[PBEsol] B3 BeSe, -1% axial strain in the [110] direction: lowest zone-centre optic mode frequency (negative when imaginary) = 509.6 cm-1, ε∞ (isotropic average) = 6.129, directionally averaged long-wavelength refractive index = 2.476 [experiment: unstrained BeSe (F-43m): electronic permittivity = 6.1]